Computed values

According to rev-vdW-DF2, ReMoS3Se in P3m1, trigonal (at 6 GPa) has an a-axis lattice constant of 3.149 angstrom, a c-axis length of 11.70 angstrom, a D_calc of 7.556 g/cm³, an average nearest-neighbor distance of 2.412 angstrom, a min. Se–1NN distance of 2.515 angstrom and a longest Se bond length in the first coordination shell of 2.515 angstrom.
As measured, unstrained Sn2Pt (fluorite type, Fm-3m) has a = 6.425 Å. At the r2SCAN meta-GGA level, fluorite-type Sn2Pt (-0.75% biaxial strain in the (111) plane) shows an a-axis lattice constant of 6.474 angstrom, a D_calc of 10.59 g/cm³, an average nearest-neighbor distance of 2.797 angstrom, a min. Pt–1NN distance of 2.797 angstrom, a longest Pt bond length in the first coordination shell of 2.823 angstrom and an out-of-plane strain ε⊥ for the (111) orientation of 1.032 %.
At the r2SCAN meta-GGA level, Co3CuNi4 in Cm shows an a-axis lattice constant of 16.23 angstrom, a length of lattice vector b of 2.448 angstrom, a c-axis length of 4.345 angstrom, a D_calc of 9.194 g/cm³, an average nearest-neighbor distance of 2.430 angstrom and a lattice parameter β (conventional cell) of 96.16 deg.
According to HSE06+D3, C3H3BrN2O3 in P21/m, monoclinic has an a-axis lattice constant of 6.836 angstrom, a length of lattice vector b of 6.383 angstrom, a c-axis length of 7.031 angstrom, a D_calc of 2.204 g/cm³, an average nearest-neighbor distance of 1.270 angstrom and a lattice parameter β (conventional cell) of 106.7 deg.
According to r2SCAN meta-GGA, RbKAuBr4 in Pmmm has an a-axis lattice constant of 4.387 angstrom, a length of lattice vector b of 7.460 angstrom, a c-axis length of 7.711 angstrom, a D_calc of 4.219 g/cm³ and an average nearest-neighbor distance of 2.833 angstrom.
According to DFT (PBEsol), PbSnCd2PAs3 in P1, triclinic has an a-axis lattice constant of 6.068 angstrom, a length of lattice vector b of 6.109 angstrom, a c-axis length of 7.400 angstrom, a D_calc of 5.981 g/cm³, an average nearest-neighbor distance of 2.583 angstrom and a min. Sn–1NN distance of 2.536 angstrom.
Experimentally, unstrained PtCo (phase not stated) has a density of 15.7 g/cm³ (X-ray density). According to DFT (PBEsol), PtCo in P-3m1, trigonal (+1% biaxial strain in the (0001) plane) has an a-axis lattice constant of 2.686 angstrom, a c-axis length of 8.464 angstrom, a D_calc of 15.95 g/cm³, an average nearest-neighbor distance of 2.501 angstrom, a min. Co–1NN distance of 2.396 angstrom and a longest Co bond length in the first coordination shell of 2.686 angstrom.
According to rev-vdW-DF2, SbNSe in P21/c, monoclinic (+1% biaxial strain in the (001) plane) has an a-axis lattice constant of 8.788 angstrom, a length of lattice vector b of 4.759 angstrom, a c-axis length of 9.126 angstrom, a D_calc of 3.784 g/cm³, an average nearest-neighbor distance of 2.095 angstrom and a min. N–1NN distance of 1.113 angstrom.
As measured, Al2SiO5 (P-1) has a = 7.12, b = 7.848, c = 5.574 Å (single crystal, single-crystal X-ray diffraction, on the paper's own axes). As measured, unstrained Al2SiO5 (kyanite, P-1) has a density of 3.68 g/cm³ (mean specific gravity of gem material). According to r2SCAN meta-GGA, kyanite (Al2SiO5) (-3.6% biaxial strain in the (100) plane) has an a-axis lattice constant of 5.660 angstrom, a length of lattice vector b of 6.866 angstrom, a c-axis length of 7.568 angstrom, a D_calc of 3.872 g/cm³, an average nearest-neighbor distance of 1.693 angstrom and a min. Al–1NN distance of 1.779 angstrom.
According to HSE06 hybrid DFT, AlGa4BAs6 in P3m1, trigonal (+1% biaxial strain in the (11-20) plane) has an a-axis lattice constant of 3.939 angstrom, a c-axis length of 19.47 angstrom, a D_calc of 4.903 g/cm³, an average nearest-neighbor distance of 2.361 angstrom, a min. Ga–1NN distance of 2.426 angstrom and a longest Ga bond length in the first coordination shell of 2.477 angstrom.
Experiment gives CdGeP2 (I-42d) a = 5.741, c = 10.775 Å (chalcopyrite, 298 K) and a density of 4.48 g/cm³ (chalcopyrite). At the r2SCAN meta-GGA level, cadmium germanium phosphide chalcopyrite shows an a-axis lattice constant of 5.761 angstrom, a c-axis length of 10.83 angstrom, a D_calc of 4.564 g/cm³ and an average nearest-neighbor distance of 2.393 angstrom.
Experimentally, CoFe2O4 (Fd-3m) at ambient pressure has a density of 5.23 g/cm³. Experimentally, CoFe2O4 (spinel, Fd-3m) at ambient pressure has a = 8.38 Å (298 K). At the r2SCAN meta-GGA level, cubic spinel cobalt ferrite (at 3 GPa) shows an a-axis lattice constant of 8.399 angstrom, a D_calc of 5.260 g/cm³, an average nearest-neighbor distance of 1.971 angstrom, a min. Fe–1NN distance of 2.027 angstrom, a longest Fe bond length in the first coordination shell of 2.027 angstrom and a volume strain εV of -1.523 %.
According to DFT (PBEsol), Ni8Co4Fe in C2/m, monoclinic (at 4 GPa) has an a-axis lattice constant of 7.747 angstrom, a length of lattice vector b of 3.438 angstrom, a c-axis length of 10.07 angstrom, a D_calc of 9.458 g/cm³, an average nearest-neighbor distance of 2.423 angstrom and a min. Fe–1NN distance of 2.436 angstrom.
At the r2SCAN meta-GGA level, OsMoTa2 in Fm-3m, cubic (+4.5% biaxial strain in the (111) plane) shows an a-axis lattice constant of 6.508 angstrom, a D_calc of 15.68 g/cm³, an average nearest-neighbor distance of 2.668 angstrom, a min. Os–1NN distance of 2.678 angstrom, a longest Os bond length in the first coordination shell of 2.863 angstrom and an out-of-plane strain ε⊥ for the (111) orientation of -3.358 %.
At the DFT (PBE) level, FeRb5P2 in P63/mmc, hexagonal shows an a-axis lattice constant of 6.041 angstrom and a c-axis length of 19.05 angstrom.
Experiment gives Nb2GaC (P63/mmc) a = 3.13, c = 13.56 Å (powder) and a density of 7.73 g/cm³ (theoretical density from lattice parameters). At the r2SCAN meta-GGA level, Nb2GaC MAX phase in P63/mmc shows an a-axis lattice constant of 3.138 angstrom, a c-axis length of 13.55 angstrom, a D_calc of 7.690 g/cm³, an average nearest-neighbor distance of 2.345 angstrom, a min. Ga–1NN distance of 2.823 angstrom and a longest Ga bond length in the first coordination shell of 3.138 angstrom.